Calculated properties

formula & space group & case & method & remark & result & observed \\
\hline
Co$_2$NiCu$_3$ intermetallic & P3m1, #156 & (11$\bar{2}$0) surface, 3.7 Å film & r2SCAN & - & work function 4.3 eV & - \\
K$_2$MnI$_5$ (potassium manganese iodide) & I4mm, #107 & - & HSE06 & - & formation energy -1.2 eV per atom & - \\
Co2S25 & P1 & middle pair & rVV10 & - & interaction energy of the pair (negative for attraction) -1.756 eV & - \\
Sr4NiO6 & R-3c & - & BEEF-vdW & doubtful: it includes the strain energy of another functional's geometry & formation energy -2.3 eV per atom & - \\
K2NiF4-type Ca2SiO4 & I4/mmm & Ba substituting for Ca, 1 in 10 & AM05 & - & calculated widest gap near the Fermi level 4.151 eV; calculated gap between filled and empty levels 4.151 eV & - \\
TiCoAl$_4$ intermetallic & - & film, in (010) orientation,, about 10 Å thick (on the ordered crystal's own axes) & r2SCAN & - & work function 4.3 eV & - \\
TaRuFeAl intermetallic & F$\bar{4}$3m, #216 & - & HSE06 & - & calculated band gap 1.2 eV & - \\
Ni$_2$AgIn$_2$ intermetallic & - & film, in (0001) orientation,, about 10 Å thick (on the ordered crystal's own axes) & LDA & - & density of states within about 0.2 eV of the Fermi level 0.601 states/eV per atom & - \\
B19 AuTi & - & - & HSE06 & - & volume 17 Å³ per atom & AuTi (Pm-3m): volume 17.23 Å³/atom (diffraction) \\
Ba$_2$V$_3$O$_9$ (barium vanadium oxide) & P2$_1$, #4 & potassium-on-barium substitution (10-fold site), 1 in 4 & HISS & - & calculated gap between filled and empty levels 3.156 eV; net spin moment of the cell 1 μB; largest spin moment on one atom 0.782 μB & - \\
Ta$_{10}$W intermetallic & C2/m, #12 & (0 0 1) surface, 6.2 Å film & r2SCAN & - & mean distance to the nearest neighbour 2.691 Å; distance between the film's outermost nuclei 4.990 Å; shortest distance between two atoms 2.509 Å & - \\
ZnAl$_5$S$_8$ (zinc aluminum sulfide) & I$\bar{4}$m2, #119 & neutral sulfur monovacancy (next to 3 Al and 1 Zn), 28-atom cell, from the pure elements & SevenNet-0 (machine-learned potential) & - & formation energy 2.9 eV & - \\